DFT results

cubic Laves phase HfV₂, Mn on the Hf site, 1 in 8
functional: DFT (PBEsol)
ΔE_sub: 0.48 eV

tetragonal ordered Ti₀.₅Zr₀.₅C (P4/mmm), (110) facet, 20.5 Å film
functional: PW91
work function: 3.88 eV

monoclinic FeCoP₂S₆ (C2)
functional: rev-vdW-DF2
formation energy: -0.33 eV per atom

cristobalite SiO₂ (P4₁2₁2)
functional: DFT (PBEsol)
remark: doubtful
volume: 14.6 Å³ per atom
expt.: volume = 14.40 Å³/atom (338 K, diffraction)